PBEsol gives VTaO4 [I-4m2] (-1% biaxial strain in the (110) plane) a total magnetic moment per atom of 0.32 μB per atom.
PBE gives iridium a cell volume per atom of 14.5 Å3/atom. Measurements on it find a volume of 14.15 Å³/atom (diffraction).
PW91 predicts that RbKCa2F6 [Fm-3m] has a me* of 0.54 m_0.
r2SCAN predicts that a nanosheet of CuAlPBr (biaxial strain ε∥ = -1%) has a theoretical band gap of 0.00 eV.